First-principles data

* LaMnFeSi2 (I-4m2, No. 119): PBEsol+SOC magnetic moment 0.55 μB per atom
* YZrFeAl3 (R3m, No. 160): AM05 magnetic moment 0.28 μB per atom
* CoPtNi (Imm2): DFT-PBEsol magnetic moment 0.93 μB per atom
* MoSi5Sn6 (P3m1, No. 156): HISS magnetic moment 0.17 μB per atom
* CrGa2Se4 (P-3m1, No. 164): DFT-PBEsol magnetic moment 0.54 μB per atom
* CaHgNi4 (F-43m): OFR2 magnetic moment 0.05 μB per atom
* rutile MoO2 (P42/mnm): mBEEF magnetic moment 0.67 μB per atom
* Ru2Co3Ag (P4/mmm, No. 123): DFT (LDA) magnetic moment 0.00 μB per atom
* Zr2VAl3 (R-3m, No. 166), under uniaxial strain of +2.4% in the [0001] direction: MS2 magnetic moment 0.26 μB per atom
* Au2CrO2 (P-3m1, No. 164), -0.5% biaxial strain parallel to (0001): DFT-HSE06 (remark: doubtful: the k-mesh, or the interpolation on it, may be too coarse) magnetic moment 0.59 μB per atom
* ZrNiCuZn (F-43m, No. 216), with the lattice vectors of TiNiCuZn: HISS magnetic moment 0.09 μB per atom
* VGeO4 (I-4, No. 82), under uniaxial strain of -1% in the [001] direction: HISS magnetic moment 0.17 μB per atom
* MnHgCl2 (C2/m, No. 12): DFT-r2SCAN magnetic moment 0.00 μB per atom
* TiMnPt2 (I4/mmm, No. 139): AM05 magnetic moment 0.87 μB per atom
* MnGaGe (P4/nmm, No. 129), -1.2% biaxial strain parallel to (100): MS-PBEl magnetic moment 0.76 μB per atom; vs experiment: unstrained MnGaGe (P4/nmm): saturation moment per atom = 0.5533 μB (4.2 K, saturation magnetization)
* Mn2AuC (C2/m, No. 12): HSE12 magnetic moment 1.75 μB per atom
* FeCo2PdN (P4/mmm, No. 123), +3.38% shear deformation between [110] and [001]: DFT-HSE06 magnetic moment 1.42 μB per atom
* La2Co2O3S2 (I4/mmm): r2SCAN+rVV10 (remark: not the ground state) magnetic moment 0.67 μB per atom
* CsOsF6 (R-3, No. 148), under uniaxial strain of +1.5% in the [1-100] direction: GAM magnetic moment 0.38 μB per atom
* BaMo2O4 (I4_1/amd, No. 141), with the lattice vectors of CaMo2O4: DFT-PBEsol magnetic moment 0.00 μB per atom
* ZrFe5 (F-43m, No. 216): DFT (LDA) magnetic moment 1.88 μB per atom
* CsCuAlF6 (C2, No. 5): DFT-PBEsol magnetic moment 0.11 μB per atom
* VCoSi (P-62m): DFT-PBEsol magnetic moment 0.04 μB per atom
* CrNb2CN2 (Immm): r2SCAN+rVV10 magnetic moment 0.00 μB per atom